{"formula": "GaIn₂P₂As", "sg": "P3m1, trigonal", "xc": "r2SCAN", "remark": "doubtful: it includes the strain energy of another functional's geometry", "formation energy per atom [eV per atom]": -0.39}
{"formula": "titanium platinum nickel silicide Ti₂PtNiSi₄", "sg": "Pm, monoclinic", "case": "-1% biaxial strain in the (001) plane", "xc": "LDA", "average volume per atom [Å^3/atom]": 14.0}
{"formula": "cubic InN", "case": "+3% uniaxial strain along [110]", "xc": "PBE", "remark": "without LO-TO splitting", "highest-frequency Γ mode without LO–TO splitting [1/cm]": 437, "measured": "InN (F-43m): highest zone-centre phonon 457 cm⁻¹ (film, Raman scattering)"}
{"formula": "titanium hafnium selenide TiHfSe₄", "sg": "P6̄m2, hexagonal", "case": "on the lattice of TiReSe4", "xc": "PBE+D3(BJ)", "density of states within about 0.2 eV of the Fermi energy [states/eV per atom]": 0.268}